Computed values

According to DFT-r2SCAN, Au$_5$Cd [C2/m] has a mean atomic volume of 18 A^3/atom.
According to DFT-HSE06, LiBa$_2$AgH$_6$ [P4/mmm] has a mean atomic volume of 13 A^3/atom.
At the r2SCAN+U level, LiCo$_2$AuO$_4$ [P$\bar{3}$m1] shows a mean atomic volume of 9 A^3/atom.
According to DFT-r2SCAN, LiCa2NpO6 [P21/c] has a mean atomic volume of 13 A^3/atom.
According to DFT-r2SCAN, K$_2$NaB$_3$O$_6$ [C2/c] has a mean atomic volume of 13 A^3/atom.
At the DFT-PBEsol level, AgTcO$_4$ [Pmn2$_1$] shows a mean atomic volume of 15 A^3/atom. In experiments on AgTcO4 (I41/a), the volume is 13.84 Å³/atom (100 K, diffraction).
At the DFT-r2SCAN level, rutile VO$_2$ shows a mean atomic volume of 10 A^3/atom. Measurements on it find a volume of 9.77 Å³/atom (diffraction).
According to r2SCAN+rVV10, CsCaI3 [Cmcm] has a mean atomic volume of 43 A^3/atom.
At the DFT-r2SCAN level, TlSe [Fm$\bar{3}$m] shows a mean atomic volume of 27 A^3/atom. In the lab, TlSe (I4/mcm) shows a volume of 28.02 Å³/atom (diffraction).
According to r2SCAN+rVV10, Pb$_4$CdTe$_5$ [R$\bar{3}$m] has a mean atomic volume of 33 A^3/atom.
According to r2SCAN+rVV10, Y$_3$SbTe$_3$ [Pm$\bar{3}$m] has a mean atomic volume of 33 A^3/atom.
At the r2SCAN+rVV10 level, Tl$_2$MgCl$_4$ [I4/mmm] shows a mean atomic volume of 27 A^3/atom.